Simulation summary

Q: What does PET-OMat-S (machine-learned potential) give for AgIrLa2 (No. 160)?
A: The B_0 is 46 GPa.

Task: estimate the r2SCAN result for BaCaS2 (P63/mmc).
Answer: cell volume per atom 27.5 Å^3/atom

Task: estimate the HSE06+BSE result for KNa2O4V (No. 121).
Answer: binding energy E_b of the lowest-energy direct exciton 2.835 eV, first bright exciton energy E_X 3.161 eV and refractive index at λ = 589 nm from the Bethe–Salpeter equation 1.804

Q: What does PBEsol give for PdRhTi4 (No. 123) (remark: without LO-TO splitting)?
A: The highest optical phonon frequency at Γ is 326 cm⁻¹.

Q: What does r2SCAN give for K2O6OsSr (No. 225)?
A: The B_0 is 82 GPa.

Q: What does LDA give for STeW (No. 160)?
A: The cell volume per atom is 20.4 Å^3/atom.

Task: estimate the HISS result for S2Si (No. 154) (at 4.5 gigapascals).
Answer: wavenumber of the lowest-lying optical phonon at the Brillouin zone centre (negative if imaginary) 81.14 cm⁻¹

Task: estimate the r2SCAN result for Sr2ZnCd3Al2Si2 (C2).
Answer: cell volume per atom 22.3 Å^3/atom

Task: estimate the PET-OMAD-S+D3(BJ) (machine-learned potential) result for Cd5ZnS4Se2 (P3m1).
Answer: B_0 63 GPa

Task: estimate the WC result for LaO8V2Y (No. 119) (at 12 gigapascals).
Answer: cell volume per atom 13.0 Å^3/atom

Measurements on AgCl6Cs2In (Fm-3m) find a = 10.469 Å (213 K, diffraction).
Task: estimate the PBEsol result for AgCl6Cs2In double perovskite (No. 225).
Answer: crystallographic density D_x 4.163 g/cc, nearest-neighbor distance averaged over all atoms 2.773 Å, a 10.38 Å and average In-site bond length (6 nearest neighbors) 2.532 Å

Task: estimate the r2SCAN result for anti-NiAs-type NNb (under uniaxial strain of -1.6% in the [0001] direction).
Answer: resistivity–mean free path product in the basal plane 26.01 10⁻¹⁶ Ω m², ρλ product along [001] 18.10 10⁻¹⁶ Ω m², E_strain 5.346 meV per atom and σ (uniaxial, tension positive) -9.822 GPa

Task: estimate the r2SCAN+D3(BJ) result for MoS3Se5W3 (No. 156) ((0001) biaxial strain, ε = +2%).
Answer: wavenumber of the lowest-lying optical phonon at the Brillouin zone centre (negative if imaginary) 16.17 cm⁻¹

Task: estimate the PBEsol result for In2Ga3AlP6 (P3m1).
Answer: cell volume per atom 21.9 Å^3/atom

Measurements on O3SrTi (Pm-3m) find a volume of 11.85 Å³/atom (diffraction).
Task: estimate the r2SCAN result for O3SrTi (No. 11).
Answer: cell volume per atom 16.3 Å^3/atom

Q: What does PET-MAD-S 1.6 (machine-learned potential) give for Al4AsP2Sb (No. 25)?
A: The E_form is -0.54 eV per atom.